{"compound": "ZrP2", "space_group": "Pnma", "system": "Nb substituting for Zr, 1 in 8", "method": "DFT (PBE)", "density of electronic states g(E) within roughly 0.4 eV on either side of the Fermi level [states/eV per atom]": 0.237}
{"compound": "GaTe", "space_group": "I4/mcm, #140", "method": "DFT-LDA", "remark": "doubtful: it includes the strain energy of another functional's geometry", "formation energy per atom [eV/atom]": -0.16, "measured": "GaTe (C2/m): formation enthalpy = -78 kJ/mol (298 K, calorimetry)"}
{"compound": "Ag4PtIr3", "space_group": "P-6m2, #187", "method": "DFT (PBE)", "formation energy per atom [eV/atom]": 0.28}
{"compound": "AlNb3CN3", "space_group": "Pmm2, #25", "system": "B_C defect, 1 in every 4 substituted", "method": "SevenNet-l3i5 (machine-learned potential)", "substitution energy [eV]": -0.02}
{"compound": "Ru2LaSi2", "space_group": "I4/mmm, #139", "system": "Si_Ru^0 defect, vs. pure elements, 25 atoms/cell", "method": "DFT (PBE)", "remark": "doubtful: it includes the strain energy of another functional's geometry", "E_f [eV]": 1.80}
{"compound": "Sn2TiSSe5", "space_group": "Cm, #8", "system": "two-dimensional crystal, 1 layer thick", "method": "DFT-LDA", "density of electronic states g(E) within roughly 0.2 eV on either side of the Fermi level [states/eV per atom]": 0.244}
{"compound": "TiO2", "space_group": "Pnma, #62", "system": "Br_O defect (2-fold site), 1 in every 16 substituted", "method": "r2SCAN meta-GGA", "remark": "doubtful: it includes the strain energy of another functional's geometry", "substitution energy [eV]": 3.30}
{"compound": "InAlS3", "space_group": "R-3", "system": "(10-10) surface, 7.3 Å film", "method": "DFT (PBE)", "mean nearest-neighbor separation [Å]": 2.322, "slab thickness between the outermost nuclei [Å]": 7.621, "minimum nearest-neighbour distance [Å]": 2.208}
{"compound": "ordered W0.5Mo0.5Si2", "space_group": "C2/m, #12", "system": "(100) facet, film thickness 3.9 Å", "method": "PET-OMAD-S (machine-learned potential)", "surface formation energy [J m⁻²]": 2.44}
{"compound": "c-BN", "system": "(110) facet, film thickness 5.1 Å", "method": "WC", "E_vac − E_CBM [eV]": 4.11, "measured": "BN (cubic, F-43m): electron affinity = -0.3 eV"}
{"compound": "BiAgBa", "space_group": "P63/mmc, #194", "system": "(11-20) facet, film thickness 4.9 Å", "method": "DFT (PBE)", "ionization energy [eV]": 3.63}
{"compound": "Ti2Co3Al3", "space_group": "P-4m2", "system": "neutral Ti vacancy (next to 8 Al and 4 Co), 32-atom cell", "method": "DFT-LDA", "density of electronic states g(E) within roughly 0.4 eV on either side of the Fermi level [states/eV per atom]": 0.930}
{"compound": "Sn2CuAg3", "space_group": "Immm, #71", "system": "(010) facet, film thickness 4.2 Å", "method": "r2SCAN meta-GGA", "electron work function [eV]": 4.08}
{"compound": "stishovite (SiO2)", "system": "(001) facet, film thickness 12.1 Å", "method": "r2SCAN meta-GGA", "calculated band gap [eV]": 3.37, "measured": "bulk SiO2 (P42/mnm): optical gap = 8.75 eV (single crystal, 290 K, optical absorption threshold)"}
{"compound": "ordered Ga0.5Al0.5Sb0.5As0.5", "space_group": "I212121, #24", "method": "DFT-LDA", "remark": "doubtful: it includes the strain energy of another functional's geometry", "enthalpy of mixing ΔH_mix from the P-4m2 end members GaAlSb2 and GaAlAs2 [meV per atom]": 14.72}
{"compound": "NbPt2Al3", "space_group": "Pmc21", "method": "DFT (PBE)", "cell parameter a [Å]": 4.161, "lattice parameter b [Å]": 8.297, "lattice constant c [Å]": 5.453}